Crystal; Space group; Case; Method; Remark; Result; expt.
8H-SiC; -; under uniaxial strain of +1.5% in the [11-20] direction; PBE; -; electron effective mass m* 0.39 m₀; unstrained SiC (phase not stated): electron mass 0.6 m_e (mean value)
SnGe7Si4; Cm; -; PET-OMat-S (machine-learned potential); -; volume per atom 23.5 Å^3/atom; -
orthorhombic InLiSeTe; No. 24; biaxially strained by +1.5% in the (001) plane; MACE-MPA-0 (machine-learned potential); -; "strain energy per atom 1.221 meV atom⁻¹; mean in-plane stress σ_∥ (positive = tensile) 0.422 GPa"; -
rhombohedral FeGaO3; No. 155; +2.4% equibiaxial strain in (11-20), other strain components zero; optB88-vdW; not the ground state; net magnetic moment μ 1.00 μ_B/atom; unstrained FeGaO3 (orthorhombic Pc2_1n, Pna21): saturation moment per atom 0.09 μB (ceramic, 5 K, vibrating sample magnetometry)
hexagonal GaS; No. 186; under +3.38% shear between [1-100] and [11-20]; PBE+D3(BJ); -; "lowest q = 0 optical phonon frequency ν_opt (minus sign if imaginary) 15.05 cm⁻¹; ⟨ε_∞⟩ 6.546; polarization-averaged long-wavelength refractive index 2.558"; "unstrained GaS (P63/mmc): refractive index 2.715 (at 633 nm); unstrained GaS (hexagonal, P63/mmc): electronic permittivity 6.7 (in the basal plane)"
zinc-blende AlP; No. 216; -; SevenNet-l3i5 (machine-learned potential); -; "empirical-model Hv 6.271 GPa; longitudinal wave velocity of the polycrystalline aggregate 7.819 km/s; transverse sound velocity v_t of the polycrystalline aggregate 4.237 km/s; Debye temperature (elastic) 511.8 K"; Vickers hardness 9.4 GPa (zincblende), Debye temperature 687 K (300 K)
PbZnS2; P3m1; -; PET-OMat-S (machine-learned potential); without LO-TO splitting; highest optical phonon frequency at Γ 293 cm⁻¹; -
hexagonal WP; No. 187; -; PBE; -; lowest q = 0 optical phonon frequency ν_opt (minus sign if imaginary) 388.9 cm⁻¹; -
monoclinic NiPtPd2Fe4; No. 12; -; MACE-MPA-0 (machine-learned potential); -; bulk modulus 175 GPa; -
rhombohedral TaBiBa2O6; No. 148; -; PBEsol; -; volume per atom 15.7 Å^3/atom; -
LaMnRuSi2; I-4m2; +3% uniaxial strain along [100], other dimensions held; PBEsol; -; "average DOS within approximately ±0.2 eV of the Fermi level 0.511 states/eV per atom; spin polarisation in the vicinity of the Fermi level -8.69 %; maximum local spin moment 2.479 Bohr magnetons; strain energy per atom 10.26 meV atom⁻¹; axial stress under uniaxial loading (tensile positive) 6.428 GPa"; -
TiN; -; lattice parameters set to ZrN values; PBE; -; "average DOS within approximately ±0.2 eV of the Fermi level 0.609 states/eV per atom; average electron speed at the Fermi level 5.298 10⁵ m/s"; -
tetragonal Si2CGe; No. 122; biaxially strained by +2% in the (001) plane; LDA; -; lowest q = 0 optical phonon frequency ν_opt (minus sign if imaginary) 155.4 cm⁻¹; -
monoclinic PtHfS2Se2; No. 10; -; MACE-MPA-0+D3(BJ) (machine-learned potential); without LO-TO splitting; highest optical phonon frequency at Γ 305 cm⁻¹; -
trigonal SnGe; No. 156; biaxially strained by +2% in the (0001) plane; GFN1-xTB (tight binding); -; volume per atom 29.3 Å^3/atom; -
trigonal AlScN2; No. 156; -; PBE; -; volume per atom 12.6 Å^3/atom; -